DFT results

Compound & Symmetry & System & Theory & Cell volume per atom [Å^3/atom] & measured \\
\hline
trigonal SnC$_{2}$Si$_{9}$ & No. 143 & -1% biaxial strain parallel to (0001) & GFN1-xTB (tight binding) & 18 & - \\
orthorhombic SiGe$_{7}$ & No. 25 & -0.5% biaxial strain parallel to (001) & Tersoff (force field) & 22 & - \\
MgSnP2 & Ima2 & - & GGA-PBE & 31 & - \\
MgZn7Te8 & Pm & +2.4% uniaxial strain along [100] & GGA-PBEsol & 29 & - \\
MoIr & P-3m1 & - & rSCAN & 15 & MoIr (Pmma): volume = 14.64 Å³/atom (diffraction) \\
Sr3Zr2HfO9 & P-3m1 & - & GGA-PBE & 14 & - \\
SnSi3O8 & C2/m & +0.5% biaxial strain in the (100) plane & SevenNet-0 (machine-learned potential) & 9 & - \\
B19 TiPd & - & - & LDA & 15 & TiPd (Pm-3m): volume = 16.08 Å³/atom (diffraction) \\
rock-salt HfN & Fm-3m & - & GGA-PBE & 12 & volume = 11.53 Å³/atom (diffraction) \\
PbGe5 & C2/m & +3% uniaxial strain along [100] & PET-MAD-S 1.6 (machine-learned potential) & 26 & - \\
Al8Cu2PtRu & C222 & - & PET-MAD-S 1.6 (machine-learned potential) & 15 & - \\
orthorhombic In$_{2}$AlP$_{2}$Sb & No. 44 & - & GGA-PBEsol & 26 & - \\
rhombohedral In$_{2}$S$_{3}$ & No. 166 & -1.5% biaxial strain parallel to (0001) & r²SCAN+rVV10 & 22 & unstrained In2S3 (R-3c): volume = 21.83 Å³/atom (diffraction) \\
MnSiN2 & Pna21 & +1.2% biaxial strain in the (001) plane & GGA-PBEsol & 11 & unstrained MnSiN2 (Pna21): volume = 10.89 Å³/atom (diffraction) \\
MgHgZnO3 & Cm & at 8 GPa & GGA-PBEsol & 13 & - \\
trigonal In$_{3}$GaSe$_{2}$S$_{2}$ & No. 156 & - & PET-MAD-S 1.6+D3(BJ) (machine-learned potential) & 27 & - \\